First-principles data

Q: What does GGA-PBEsol give for HfPtS8Sn2 (C2/m)?
A: The calculated band gap is 0.66 eV.

Task: estimate the r²SCAN result for AsBi3Ge2Zn2 (C2).
Answer: density 6.982 g/cm³, mean distance to the nearest neighbour 2.558 Å, lattice constant a 13.61 Å, lattice constant b 6.202 Å, lattice constant c 6.124 Å and β of the conventional cell 115.9 °

Q: What does AM05 give for AlRu (P4_2/mmc)?
A: The volume is 13.9 Å³ per atom.
In experiments on AlRu (Pm-3m), the volume is 13.39 Å³/atom (diffraction).

Task: estimate the r²SCAN result for CaCu3Ti2 (P4/mmm) (remark: doubtful).
Answer: volume 16.5 Å³ per atom

Task: estimate the GGA-PBEsol result for Mo2Si3C5 (R3m) (+2% biaxial strain in the (0001) plane).
Answer: volume 11.5 Å³ per atom

Task: estimate the PET-MAD-S 1.6 (machine-learned potential) result for La2InGa (P4/mmm) (remark: without LO-TO splitting).
Answer: top optical phonon 108 cm⁻¹

Q: What does GGA-PBEsol give for O3S3Ti4 (C2)?
A: The density of states within about 0.2 eV of the Fermi level is 0.634 states/eV per atom, the spin polarisation near the Fermi level is -10.85 % and the largest spin moment on one atom is 0.201 μB.

Task: estimate the LDA result for AlAuBa2 (P3m1) (lattice parameters set to Ba2MgAu values).
Answer: density of states within about 0.2 eV of the Fermi level 1.187 states/eV per atom and mean Fermi velocity 2.467 10⁵ m/s

Q: What does r²SCAN give for GaNbO4 (Pnc2)?
A: The energy of formation is -2.54 eV per atom.

Task: estimate the rev-vdW-DF2 result for As4MgNa2Rb2Zn3 (Fmm2) (at a pressure of 3 GPa).
Answer: calculated band gap 0.31 eV

Q: What does MN15-L give for Mg3S5SeZn3 (P3m1)?
A: The calculated band gap is 2.61 eV.

Task: estimate the r2SCAN+D4 result for CaO4Sr3 (P-43m).
Answer: volume 20.5 Å³ per atom

Task: estimate the LDA result for O4PV (I4_1/amd).
Answer: net moment 0.33 μB per atom

Q: What does r2SCAN+SOC give for Ba4SSe3 (Cmmm) (ε_biax = -1.2% in the (100) plane)?
A: The volume is 35.3 Å³ per atom.

Task: estimate the HSE result for AgCo4Nb (F-43m) (remark: doubtful: the result may have an error that comes from the set-up or the analysis; without LO-TO splitting).
Answer: top optical phonon 349 cm⁻¹

Q: What does r²SCAN give for CoNiRuW (Pmmm) ((001) biaxial strain, ε∥ = +3%, ε⊥ = 0)?
A: The density of states within about 0.2 eV of the Fermi level is 0.688 states/eV per atom, the mean Fermi velocity is 3.486 10⁵ m/s, the spin polarisation near the Fermi level is 23.08 %, the largest spin moment on one atom is 1.492 μB, the energy relative to the unstrained cell is 40.02 meV/atom and the mean in-plane stress, positive in tension is 15.65 GPa.

Q: What does r²SCAN give for CaN2Pb (I-42d)?
A: The energy of formation is -0.09 eV per atom.

Task: estimate the r²SCAN result for As2In3P (I-4m2).
Answer: hole mass (harmonic mean over directions) 0.071 m_e

Q: What does r²SCAN give for Ba2SrO3 (P-3m1)?
A: The elastic constant C13 is 54.59 GPa, the elastic constant C33 is 138.1 GPa, the elastic constant C44 is 45.66 GPa, the Poisson's ratio (Hill average) is 0.275, the longitudinal speed of sound in a polycrystal is 4.912 km/s and the transverse speed of sound in a polycrystal is 2.735 km/s.

Q: What does HISS give for AgCd2Pt (Pmmm) (lattice parameters set to Mg2PtAg values)?
A: The calculated band gap is 0.00 eV.

Task: estimate the HSE result for CCdN2 (R-3m) ([0001]–[11-20] shear strain: +1.5%).
Answer: calculated band gap 3.60 eV

Task: estimate the HSE result for B2Co2Pr (I4/mmm).
Answer: calculated band gap 0.00 eV

Task: estimate the GGA-PBEsol result for CaAg2GeS4 (I222) (remark: without LO-TO splitting).
Answer: top optical phonon 382 cm⁻¹

Task: estimate the rVV10 result for Ca2Cl6Pb (C2/m) (lattice parameters set to Ca2PbBr6 values).
Answer: calculated smallest direct gap 3.761 eV

Q: What does PET-OMat-S (machine-learned potential) give for In4GaP2Sb3 (R3m)?
A: The elastic constant C44 is 20.09 GPa, the Poisson's ratio (Hill average) is 0.283, the Vickers hardness (empirical estimate) is 3.321 GPa, the longitudinal speed of sound in a polycrystal is 3.773 km/s, the transverse speed of sound in a polycrystal is 2.075 km/s and the elastic Debye temperature is 219.0 K.

Q: What does mBEEF give for Al2Cu2STe3 (C2)?
A: The energy of formation is -0.54 eV per atom.

Task: estimate the HSE result for Cd2Mg4Se5Te (P1) (remark: doubtful: it includes the strain energy of another functional's geometry).
Answer: energy of mixing from Mg2CdTe3 and Mg2CdSe3 in the Cc structure 10.41 meV/atom

Q: What does HSE give for PbSnTe4Zn2 (C2/m)?
A: The shear modulus (Hill average) is 16.77 GPa, the Young's modulus (Hill average) is 45.17 GPa, the Poisson's ratio (Hill average) is 0.346, the longitudinal speed of sound in a polycrystal is 3.166 km/s, the transverse speed of sound in a polycrystal is 1.535 km/s and the elastic Debye temperature is 168.7 K.

Q: What does HSE give for Co3Ni8Pd (C2/m) (remark: doubtful: the cell isn't fully relaxed)?
A: The density of states within about 0.4 eV of the Fermi level is 0.271 states/eV per atom, the spin polarisation near the Fermi level is -22.03 % and the largest spin moment on one atom is 2.257 μB.

Task: estimate the LDA result for Ge4SSe2Te (Cmmm) (remark: without LO-TO splitting).
Answer: top optical phonon 188 cm⁻¹

Task: estimate the GGA-PBEsol result for Cu4LiZr (F-43m).
Answer: Poisson's ratio (Hill average) 0.306, longitudinal speed of sound in a polycrystal 5.260 km/s, transverse speed of sound in a polycrystal 2.781 km/s and elastic Debye temperature 388.2 K

Task: estimate the HSE result for In4AlGaN6 (Pm) (+2% uniaxial strain along [100], other dimensions held).
Answer: calculated band gap 1.14 eV